Volume, by material and method

C4H10N2O4 (Pccn): calculated: PET-MAD-S 1.6+D3(BJ) (machine-learned potential) 8.368 Å³/atom; rVV10 8.463 Å³/atom; r2SCAN+D3(BJ) 8.314 Å³/atom; r2SCAN+D3(BJ)-ATM 8.37 Å³/atom | expt.: 8.60 Å³/atom (293 K, diffraction)
W2CoB2 (Immm): calculated: PBE 10.34 Å³/atom; PBEsol 10.1 Å³/atom; LDA 9.896 Å³/atom; r2SCAN 10.16 Å³/atom; r2SCAN+rVV10 10.1 Å³/atom | expt.: 10.26 Å³/atom (diffraction)
C6H2KN3O7 (P21/m): calculated: r2SCAN+rVV10 11.09 Å³/atom | expt.: 11.93 Å³/atom (295 K, diffraction)
C6H8Na2O11S2 (P-1): calculated: r2SCAN+rVV10 9.63 Å³/atom | expt.: 10.00 Å³/atom (100 K, diffraction)